[optB88-vdW] Ni4Fe [I4/m]: average DOS within approximately ±0.2 eV of the Fermi level = 1.309 states/eV per atom, spin polarization around the Fermi energy = -73.99 %, maximum spin magnetic moment on a single atom = 2.715 μB
[hybrid DFT (HSE06)] HfBC [P63/mmc]: calculated band gap Eg = 0.00 eV
[DFT (PBEsol)] Cs2SeN2 [R-3m]: bulk modulus B = 15 GPa
[LDA+U] molybdenum dioxide [P42/mnm], on the lattice of VO2: calculated band gap Eg = 0.00 eV
[DFT (r2SCAN)] ordered Mg0.5Cd0.5Sc [P4/mmm], on the lattice of MgSc2In: lowest zone-center optical phonon frequency (negative if imaginary) = 120.1 1/cm
[DFT (PBEsol)] CuCrSe4 [P2/m], on the lattice of CrAuSe4: magnetic moment = 0.00 μ_B/atom
[BEEF-vdW] SnGeO2 [Pc]: ω_max(Γ) of the simulation cell = 519.0 1/cm, ΔE_mix vs. Pca21 GeO and Pca21 SnO = -7.562 meV atom⁻¹
[PET-OMAD-S (machine-learned potential)] ordered Sc0.625Ga0.375N [Immm]: formation energy per atom = -1.32 eV per atom
[PET-OMat-S (machine-learned potential)] Al5CoTa [P4/mmm]: stiffness matrix element C44 = 70.50 GPa, Poisson's ratio (Voigt–Reuss–Hill average) = 0.254, aggregate compressional wave velocity VP = 6.041 km/s, polycrystalline transverse sound velocity = 3.467 km/s, θD from elastic constants = 460.2 K
[DFT (PBEsol)] NiB [Cmcm]: polycrystalline transverse sound velocity = 3.992 km/s, θD from elastic constants = 669.6 K
[hybrid DFT (HSE06)] L12 Co3Ta [Pm-3m], +1.6% biaxial strain in the (111) plane: atomic volume = 11.8 A^3/atom [experimental value: unstrained Co3Ta (Pm-3m): volume = 12.36 Å³/atom (diffraction)]
[DFT (r2SCAN)] ordered Rb0.5K0.5PF4 [C2] (remark: without LO-TO splitting): ω_max(Γ) = 787 1/cm
[hybrid DFT (HSE06)] InIr2Mg [Fm-3m]: average DOS within approximately ±0.2 eV of the Fermi level = 0.220 states/eV per atom, average band velocity magnitude at EF = 11.58 10⁵ m/s
[DFT (PBEsol)] PbPtO4 [I41md], on the lattice of SnPtO4: calculated minimum direct band gap = 0.605 eV
[AM05] CV2 [P-3m1]: atomic volume = 10.6 A^3/atom [experimental value: CV2 (Pbcn): volume = 10.99 Å³/atom (diffraction)]
[PET-OMAD-S (machine-learned potential)] thortveitite-type indium disilicate, -0.8% uniaxial strain along [010]: ΔE vs. the undeformed cell = 0.289 meV atom⁻¹, axial stress under uniaxial loading (tensile positive) = -0.981 GPa
[hybrid DFT (HSE06)] PdMnO4 [P-1]: maximum spin magnetic moment on a single atom = 2.809 μB
[rVV10] MoTaSSe3 [P3m1]: lowest zone-center optical phonon frequency (negative if imaginary) = 20.59 1/cm
[DFT-LDA] chalcopyrite zinc silicon arsenide [I-42d]: atomic volume = 20.9 A^3/atom
[mBEEF] TaNb4C2N3 [P-6m2]: atomic volume = 10.9 A^3/atom
[r²SCAN+D3(BJ)] NiSe2 [P-3m1], +2.4% biaxial strain in the (0001) plane (remark: without LO-TO splitting): ω_max(Γ) = 264 1/cm
[PET-MAD-S 1.6+D3(BJ) (machine-learned potential)] RuTaLiGe [F-43m]: bulk modulus B = 190 GPa
[GW (G₀W₀@r²SCAN)] Pb3SnF4Br4 [Cm], +1.6% uniaxial strain along [010]: calculated minimum direct band gap = 3.738 eV
[PET-MAD-S 1.6 (machine-learned potential)] CuGa2AsSe2 [I-4m2]: stiffness matrix element C44 = 42.16 GPa, Poisson's ratio (Voigt–Reuss–Hill average) = 0.284, aggregate compressional wave velocity VP = 4.413 km/s, polycrystalline transverse sound velocity = 2.424 km/s, θD from elastic constants = 286.0 K
[v2-sregTM] SrBaGeSe4 [Pm] (remark: doubtful): CBM effective mass = 0.41 m₀
[DFT (PBEsol)] AlIn3N2PAs [P1], -2% uniaxial strain along [001]: ΔE vs. the undeformed cell = 2.610 meV atom⁻¹, axial stress under uniaxial loading (tensile positive) = -2.168 GPa
[DFT (PBEsol)] C15 Co2Ti: average DOS within approximately ±0.4 eV of the Fermi level = 1.395 states/eV per atom
[SOGGA11-X] ordered Cd0.75Zn0.25O [Pm], +1.8% shear strain between [001] and [010]: calculated band gap Eg = 3.19 eV [experimental value: unstrained Cd0.75Zn0.25O (alloy, Fm-3m): optical gap = 2.8 eV]
[DFT (PBEsol)] Au3FrSeS [Cm]: atomic volume = 29.9 A^3/atom
[SCAN] ordered SnS0.25Te0.75 [R-3m]: calculated band gap Eg = 0.00 eV
[hybrid DFT (HSE06)] Al3NAs2 [I-4m2], +1.5% uniaxial strain along [110], other dimensions held: calculated minimum direct band gap = 0.997 eV
[HISS] ordered In0.25Ga0.25Al0.5Sb [P3m1]: calculated minimum direct band gap = 0.831 eV